Task: estimate the PW91 result for cubic Na (#229) (P = 6 GPa).
Answer: volume 25.2 Å³/atom
Experiment gives Na (Im-3m) at ambient pressure a volume of 37.71 Å³/atom (5 K, diffraction).

Task: estimate the PBE result for Li18Ga5Si3 (P3m1).
Answer: volume 16.1 Å³/atom

Q: What does r²SCAN+rVV10 give for orthorhombic SnSiO<sub>4</sub> (#65) (under biaxial strain of +1.5% in the (010) plane)?
A: The volume is 10.1 Å³/atom.

Q: What does bond-order (force field) give for rhombohedral CdZnTe<sub>2</sub> (#160) (+2% [11-20] uniaxial strain)?
A: The volume is 30.9 Å³/atom.

Task: estimate the PET-MAD-S 1.6 (machine-learned potential) result for orthorhombic AgInPBr (#24).
Answer: volume 28.5 Å³/atom

Task: estimate the EAM (force field) result for orthorhombic CuFeCoAu (#25) (under biaxial strain of -1.6% in the (001) plane).
Answer: volume 12.7 Å³/atom

Q: What does PBE give for w-InN (under biaxial strain of -2.25% in the (10-10) plane)?
A: The volume is 15.6 Å³/atom.
Measurements on unstrained InN (P63mc) find a volume of 15.39 Å³/atom (diffraction).

Q: What does PET-OMat-S+D3(BJ) (machine-learned potential) give for trigonal In<sub>2</sub>Ga<sub>2</sub>Se<sub>3</sub>Te (#156) (under biaxial strain of -3% in the (0001) plane)?
A: The volume is 27.0 Å³/atom.